Calculated properties

Q: What does HSE06 hybrid DFT give for a (010)-oriented La2CoPtGe4 surface (Amm2, orthorhombic) (6.4 Å film)?
A: The vacuum work function is 3.90 eV.

Task: estimate the GGA-PBEsol result for a (100)-oriented Pd2Ni surface (C2/m, monoclinic) (9.8 Å film).
Answer: vacuum work function 4.92 eV

Task: estimate the HSE06 hybrid DFT result for a (110)-oriented Sr2PdAg surface (Fm-3m, cubic) (5.3 Å film) (remark: doubtful).
Answer: vacuum work function 2.32 eV

Q: What does HSE06 hybrid DFT give for a (001)-oriented Hf2Ti2N3 surface (C2/m, monoclinic) (5.1 Å film)?
A: The vacuum work function is 3.60 eV.

Q: What does HSE06 hybrid DFT give for a film with its surfaces parallel to the (111) planes of IrRh3 (about 11 Å thick, with Sb for the outermost Ir)?
A: The vacuum work function is 4.83 eV.

Q: What does r²SCAN-L give for a (001)-oriented PtPd8Sn2 surface (Immm, orthorhombic) (11.8 Å film)?
A: The vacuum work function is 4.74 eV.

Q: What does GGA-PBEsol give for a film with its surfaces parallel to the (0001) planes of Ag4Cu (about 11 Å thick ({111} on the underlying cubic axes))?
A: The vacuum work function is 4.68 eV.

Task: estimate the DFT-LDA result for the (001) surface of perovskite SrIrO3 (Pnma) (8.3 Å film).
Answer: vacuum work function 5.38 eV
When SrIrO3 (orthorhombic perovskite, Pnma) is measured, the work function is 5.3 eV (film, XPS secondary electron cut-off).

Task: estimate the r2SCAN meta-GGA result for the (110) surface of Nb5Mo3 (P4/mmm) (6.8 Å film).
Answer: vacuum work function 4.58 eV

Task: estimate the DFT-LDA result for a (11-20)-oriented NaRhSe2 surface (R-3m, rhombohedral) (3.8 Å film).
Answer: vacuum work function 4.39 eV

Q: What does vdW-DF2 give for a (010)-oriented AuAg5Zn6 surface (Cmmm, orthorhombic) (6.6 Å film)?
A: The vacuum work function is 4.82 eV.

Q: What does r2SCAN meta-GGA give for a (10-10)-oriented HgBi2 surface (P-3m1, trigonal) (15.6 Å film)?
A: The vacuum work function is 4.22 eV.